r2SCAN gives MgGeAs2O8 (C2/m) a theoretical VBM–CBM gap of 2.78 eV.
TASK predicts that In2Al3N5 (R-3m) (at a pressure of 7.5 GPa) has a theoretical VBM–CBM gap of 3.79 eV.
rSCAN predicts that GaAl2AsBi2 (P3m1) has a theoretical VBM–CBM gap of 0.00 eV.
evGW0@r2SCAN predicts that LiZrPdGa (I-4m2) has a theoretical VBM–CBM gap of 1.21 eV.
HSE06 predicts that CsSnSe3 (P-1) has a theoretical VBM–CBM gap of 2.09 eV.
HSE06 gives BiScS3 (P21/m) (constrained to the BiInS3 lattice) a theoretical VBM–CBM gap of 2.32 eV.
BEEF-vdW gives YNi3Cu2 (P6/mmm) a theoretical VBM–CBM gap of 0.00 eV.
GW (G0W0@HSE06) gives Ca3SiO5 (tricalcium silicate) (P-43m) a theoretical VBM–CBM gap of 5.80 eV.
HSE06 gives AgPtSb (F-43m) a theoretical VBM–CBM gap of 0.00 eV.
PBEsol predicts that Lu2Ni2Te (P-6m2) has a theoretical VBM–CBM gap of 0.00 eV.
LDA gives kesterite silver zinc tin sulfide a theoretical VBM–CBM gap of 0.39 eV.
GW (G0W0@PBE) predicts that TiGeO4 (I-4m2) (1:1 superlattice) has a theoretical VBM–CBM gap of 4.33 eV.
HSE06+D3(BJ) predicts that Ti2CCl2 (P-3m1) has a theoretical VBM–CBM gap of 0.00 eV.
HSE06 gives Hf2TiInC (P4/mmm) a theoretical VBM–CBM gap of 0.00 eV.
HSE06 gives V2Ni (Fmmm) (+2% biaxial strain in the (010) plane) a theoretical VBM–CBM gap of 0.00 eV.
optB88-vdW gives LiHg2BSe4 (I-4) ((001) in-plane biaxial strain of -3%) a theoretical VBM–CBM gap of 0.76 eV.
PBEsol gives Ca2PF (Pmmn) (+3% biaxial strain in (001), no Poisson relaxation) a theoretical VBM–CBM gap of 1.16 eV.
WC gives PtAs2 (platinum diarsenide) (C2/c) a theoretical VBM–CBM gap of 0.56 eV. When PtAs2 (Pa-3) is measured, the band gap is 0.55 eV.
WC predicts that SrAg5 (F-43m) (at a pressure of 0.5 GPa) has a theoretical VBM–CBM gap of 0.00 eV.
r2SCAN+SOC predicts that Ta2WNb2 (I4mm) has a theoretical VBM–CBM gap of 0.00 eV.
HSE06 gives Mg3ZnO4 (C2/m) a theoretical VBM–CBM gap of 5.13 eV.
GW (G0W0@HSE06) predicts that BaGeAs2O8 (C2/m) has a theoretical VBM–CBM gap of 6.50 eV.
HSEsol predicts that Au2InSn (Pm) has a theoretical VBM–CBM gap of 0.00 eV.
HSE12 predicts that Ag2HgGeSSe3 (Cm) has a theoretical VBM–CBM gap of 1.06 eV.
HSE06 gives orthorhombic AgCNS ((001) in-plane biaxial strain of -3%) a theoretical VBM–CBM gap of 3.43 eV. Experiment gives AgCNS (C2/c) a band gap of 3.4 eV (powder, nanostructure, diffuse reflectance).
B3PW91 predicts that LuTaN2O (Fmm2) has a theoretical VBM–CBM gap of 2.84 eV.
HSE06 predicts that KNa2VO4 (I-42m) (at a pressure of 7.5 GPa) has a theoretical VBM–CBM gap of 5.74 eV.
r2SCAN+rVV10 gives H8N2IBr (P4mm) a theoretical VBM–CBM gap of 4.27 eV.
PBEsol predicts that Zn4InGaO7 (P63/mmc) has a theoretical VBM–CBM gap of 0.98 eV. Measurements on Zn4InGaO7 (amorphous) find an optical gap of 2.85 eV (298 K, nominal target composition, film Zn content differs, Tauc plot).
r2SCAN predicts that InGaAsBi (P-4m2) (constrained to the InGaAsSb lattice) has a theoretical VBM–CBM gap of 0.00 eV.
HSE06 gives Sr2LiSi (Amm2) (constrained to the Sr2CuSi lattice) a theoretical VBM–CBM gap of 0.00 eV.
HSE06 predicts that SrAuF5 (P-1) has a theoretical VBM–CBM gap of 4.20 eV.